Benchmark for W6Ni6C (Fd-3m)

### Lattice constant a
| source | value | notes |
|---|---|---|
| DFT-PBE | 10.91 Å | calculated |
| lab | 10.896 Å | powder, 295 K, X-ray diffraction |

### Debye temperature
| source | value | notes |
|---|---|---|
| DFT (r2SCAN) | 451 K | calculated |
| lab | 407 K | calorimetric, T^3 term of low-temperature specific heat |